Computed values

crystal & symmetry & system & method & remark & result & experiment \\
\hline
AgFeSnSe₄ & Imma & -1% biaxial strain parallel to (001) & PBEsol & - & total magnetic moment per atom 0.13 μ_B/atom & - \\
Ag₂CdGeTe₄ & I4̄2m & -1.5% uniaxial deformation along [100] & HSE06 & - & theoretical band gap 0.50 eV & - \\
Fe₂Pd₃ & Cmcm & parallel spins & PBEsol & - & a-axis lattice constant 13.51 Å; cell length b 4.606 Å; unit-cell parameter c 4.342 Å; mass per unit volume 10.60 g/cm^3; mean nearest-neighbor separation 2.628 Å & - \\
B2 cesium bromide & - & -0.8% biaxial strain parallel to (110) & PBEsol & - & average volume per atom 37.9 Å^3/atom & - \\
AlB2-type chromium diboride & - & -1.5% biaxial strain parallel to (0001) & PET-OMat-S (machine-learned potential) & without LO-TO splitting & highest optical phonon frequency at Γ 959 1/cm & - \\
Zr₂TiCrN₄ & Imma & - & r2SCAN & - & mass per unit volume 6.583 g/cm^3; mean nearest-neighbor separation 2.168 Å; a-axis lattice constant 6.200 Å; cell length b 6.244 Å; unit-cell parameter c 8.818 Å; Zr-site bond length averaged over the 6 nearest neighbours 2.263 Å & - \\
LaCu₅ & F4̄3m & - & AM05 & doubtful: it includes the strain energy of another functional's geometry & E_form -0.07 eV atom⁻¹ & LaCu5 (P6/mmm): formation enthalpy = -0.131 eV/atom (298 K) \\
CoCu₈ & I4/mmm & - & PBEsol & - & E_form 0.08 eV atom⁻¹ & - \\
Fe3Sn4 & C2/m & at 3 GPa & PET-OMat-S (machine-learned potential) & - & average volume per atom 18.2 Å^3/atom & - \\
TaW₂Ga & Ama2 & - & SevenNet-0 (machine-learned potential) & without LO-TO splitting & highest optical phonon frequency at Γ 222 1/cm & - \\
Sc4ZnCdGa2 & P4/mmm & - & PBEsol & - & E_form -0.51 eV atom⁻¹ & - \\
Zr₂Si₅C₄Ge₃ & R3m & under an applied pressure of 1 GPa & MACE-MPA-0 (machine-learned potential) & doubtful: it relaxed to a cell whose proportions differ from the given one's by over 8% & average volume per atom 15.3 Å^3/atom & - \\
BaTa3O8 & C2/m & - & BEEF-vdW & - & density of states within about 0.4 eV of the Fermi energy 0.412 states/eV per atom & - \\
Mg₂RuH₆ & Fm3̄m & +1% uniaxial deformation along [111] & HSE06 & - & a-axis lattice constant 6.589 Å; mass per unit volume 3.616 g/cm^3; mean nearest-neighbor separation 1.814 Å; shortest Ru–neighbor distance in the first coordination shell 1.669 Å; distance from ruthenium to the furthest atom in its first coordination sphere 1.669 Å; mean ε_trans -0.218 % & - \\
lithium rhodate(IV) & Immm & at the lattice parameters of Li₂TaO₃ & r2SCAN & - & mean nearest-neighbor separation 2.011 Å; Rh-site bond length averaged over the 6 nearest neighbours 2.015 Å & - \\
Mo₃PtB₄ & Pmmm & - & SG4 & - & theoretical band gap 0.00 eV & - \\
Co₃AlNi₄ & P2/m & - & HSE06 & - & density of states within about 0.2 eV of the Fermi energy 0.271 states/eV per atom; near-E_F spin polarization -15.83 %; maximum site-projected spin moment 2.033 Bohr magnetons & - \\
B1 yttrium monotelluride & - & - & r2SCAN & - & average volume per atom 29.3 Å^3/atom & volume = 28.30 Å³/atom (diffraction) \\
Co₈BC₃ & C2/m & FM & PBEsol & - & a-axis lattice constant 8.460 Å; cell length b 5.746 Å; unit-cell parameter c 6.049 Å; mass per unit volume 8.081 g/cm^3; mean nearest-neighbor separation 1.878 Å; β angle of the conventional unit cell 133.6 ° & - \\
Ni₂AuTe₆ & P3̄1m & - & HSE06 & - & average volume per atom 23.8 Å^3/atom & - \\
NiAs-type magnesium selenide & - & - & B1WC & - & average volume per atom 20.1 Å^3/atom & - \\
PbHg₄S₅ & P3m1 & - & PBEsol & - & E_form -0.20 eV atom⁻¹ & - \\
UPtSb & P63/mmc & - & r2SCAN & doubtful & E_form -0.64 eV atom⁻¹ & - \\
Ba₂RuHgO₆ & Fm3̄m & - & BEEF-vdW & - & E_form -1.60 eV atom⁻¹ & - \\
ramsdellite titanium dioxide & Pnma & +1.5% uniaxial deformation along [010] & DD-r2SCANH & - & theoretical smallest valence-to-conduction band gap at the same k-point 4.569 eV & unstrained TiO2 (anatase, I41/amd): smallest direct gap = 3.5 eV \\
Ti3In & P4/mmm & - & r2SCAN & - & density of states within about 0.2 eV of the Fermi energy 1.282 states/eV per atom & - \\
Ti₂Br₅F & Amm2 & - & SOGGA & doubtful: it includes the strain energy of another functional's geometry & E_form -1.68 eV atom⁻¹ & - \\
Ba₂SrO₃ & C2/m & C2/m ordered phase & LDA & - & average volume per atom 18.9 Å^3/atom & - \\
Sc₂TiGe & Cmcm & at the lattice parameters of TiNb₂Ge & LDA+SOC & - & density of states within about 0.2 eV of the Fermi energy 1.512 states/eV per atom; maximum site-projected spin moment 0.728 Bohr magnetons; maximum magnitude of the site-projected orbital moment 0.009 Bohr magnetons & - \\
TiMnIrRu & P4/nmm & - & HSE06 & - & theoretical band gap 0.00 eV & - \\
ScInAl₂N₄ & P3m1 & [0001] axis strained by -3%, remaining dimensions unchanged & PBEsol & - & static dielectric constant κ 10.7 & - \\
Fe₄Co₂PtNi₃ & Amm2 & under an applied pressure of 3 GPa & PET-OMat-S (machine-learned potential) & - & average volume per atom 11.5 Å^3/atom & - \\